Within DFT-PBEsol, fluorite-type AuIn₂ is found to have a volume per atom of 23.3 Å³/atom. Experiment gives AuIn2 (Fm-3m) a volume of 22.91 Å³/atom (diffraction).